1. Zr<sub>2</sub>CSi in #26: PET-MAD-S 1.6 (machine-learned potential) formation energy -0.53 eV/atom
2. MgZrFe<sub>4</sub> in #216: PBEsol+SOC net magnetic moment 1.06 μB/atom
3. Ag<sub>2</sub>TeI<sub>4</sub> in #87: r²SCAN+D3(BJ)-ATM hole mass (harmonic mean over directions) 1.224 m_e
4. Ge<sub>3</sub>Sn<sub>6</sub>C in #160, at p = 3 GPa: GGA-PBEsol density of states within about 0.2 eV of the Fermi level 0.152 states/eV per atom
5. Ga<sub>2</sub>TeSe in #187: GW (G0W0@r²SCAN) theoretical band gap 1.33 eV; vs lab value: GaTe0.5Se0.5 (alloy, monoclinic, C2/m): band gap 1.8 eV (nanostructure, photoluminescence)
6. Au<sub>5</sub>Cu<sub>4</sub> in #139: r²SCAN+rVV10+SOC formation energy -0.04 eV/atom
7. Ti<sub>2</sub>HfSb in #123, using the Ti<sub>2</sub>NbSb cell parameters: GGA-PBEsol density of states within about 0.2 eV of the Fermi level 1.073 states/eV per atom, mean Fermi velocity 2.430 10⁵ m/s, Drude plasma energy (mean over directions) 3.490 eV, Drude plasma energy (in the basal plane) 3.454 eV, Drude plasma energy (along c) 3.563 eV, resistivity times mean free path, ρλ (mean over directions) 11.75 10⁻¹⁶ Ω m²
8. MgZnCl4 in I-4: r²SCAN static dielectric constant 4.4
9. KClF<sub>6</sub> in #148, +1.5% uniaxial strain parallel to [11-20]: GGA-PBEsol theoretical smallest direct gap 3.353 eV
10. KLi<sub>2</sub>VSe<sub>4</sub> in #121: WC mean electron effective mass 0.93 m_e
11. AlPd<sub>2</sub>Cu in #225: MACE-MPA-0 (machine-learned potential) volume 14.0 Å³/atom
12. Ga<sub>5</sub>PSb<sub>4</sub> in #160: PET-OMAD-S (machine-learned potential) bulk modulus 52 GPa
13. Ti<sub>3</sub>S in #167: PET-OMat-S (machine-learned potential) (remark: without LO-TO splitting) highest zone-center phonon frequency 480 cm-1
14. NbO in Pm-3m, +2% biaxial strain in the (110) plane: DFT-LDA volume 12.3 Å³/atom; vs lab value: unstrained NbO (Pm-3m): volume 12.44 Å³/atom (diffraction)
15. Cd<sub>2</sub>HgZnSe<sub>2</sub>S<sub>2</sub> in #25: PBEsol+D3(BJ) volume 24.6 Å³/atom
16. SrCaTi<sub>2</sub>F<sub>10</sub> in #5: GGA-PBEsol longitudinal speed of sound in a polycrystal 5.813 km/s, transverse speed of sound in a polycrystal 2.928 km/s, elastic Debye temperature 391.8 K
17. BaSrAl<sub>2</sub>Ga<sub>2</sub>O<sub>8</sub> in #147, under biaxial strain of +1% in the (0001) plane: r²SCAN lowest optical phonon at the zone centre (negative if imaginary) 63.62 cm⁻¹, mean electronic relative permittivity 3.071, long-wavelength refractive index (mean over directions) 1.752, birefringence (extraordinary less ordinary index) -0.050
18. HgHfBr<sub>6</sub> in #148: HSE theoretical smallest direct gap 2.542 eV
19. CdZnTe<sub>2</sub> in #156: MACE-MPA-0 (machine-learned potential) formation energy -0.48 eV/atom
20. Au<sub>2</sub>SnS<sub>3</sub> in #9: GW (G0W0@r²SCAN) theoretical smallest direct gap 1.244 eV
21. Pd<sub>2</sub>PtSn<sub>4</sub> in #12: SG4 density of states within about 0.4 eV of the Fermi level 0.350 states/eV per atom, energy of mixing from Pd3Sn4 and Pt3Sn4 in the C2/m structure -19.78 meV/atom
22. Na<sub>2</sub>Ga<sub>2</sub>S<sub>3</sub>Se in #5: HISS (remark: without LO-TO splitting) highest zone-center phonon frequency 389 cm-1
23. Zn<sub>3</sub>Se<sub>2</sub>Te in #44, under biaxial strain of +1.5% in the (001) plane: LC-ωPBE theoretical smallest direct gap 6.580 eV
24. Cs<sub>3</sub>AuBr<sub>2</sub> in #139: GGA-PBEsol volume 46.1 Å³/atom
25. Sc2CuAgSe4 in Cm: PET-OMat-S+D3(BJ) (machine-learned potential) transverse speed of sound in a polycrystal 1.967 km/s, elastic Debye temperature 237.1 K
26. LiK<sub>2</sub>BiF<sub>6</sub> in #148: WC lowest optical phonon at the zone centre (negative if imaginary) -39.01 cm⁻¹
27. MgScIrNi in #216: GGA-PBEsol lowest optical phonon at the zone centre (negative if imaginary) 140.9 cm⁻¹, electron-phonon coupling constant λ 0.086, electrons' mean free path at 300 K 26.03 nm
28. ScWB<sub>2</sub> in #38: GGA-PBEsol density of states within about 0.2 eV of the Fermi level 0.344 states/eV per atom, mean Fermi velocity 4.768 10⁵ m/s, shear modulus (Hill average) 182.7 GPa, Young's modulus (Hill average) 431.9 GPa, Drude plasma energy (mean over directions) 4.636 eV, resistivity times mean free path, ρλ (mean over directions) 12.55 10⁻¹⁶ Ω m²
29. CdCN<sub>2</sub> (cadmium carbodiimide) in #122, under biaxial strain of -0.75% in the (100) plane: HSE theoretical band gap 3.81 eV
30. SrZn<sub>2</sub>F<sub>6</sub> in #12: DFT-LDA (remark: doubtful) hole mass (harmonic mean over directions) 5.178 m_e
31. SrZnSb in P63/mmc: BEEF-vdW density of states within about 0.2 eV of the Fermi level 0.768 states/eV per atom
32. HfCuGa in #187, using the HfAuGa cell parameters: r²SCAN mean distance to the nearest neighbour 2.687 Å, mean distance from the Cu site to its 3 nearest neighbours 2.564 Å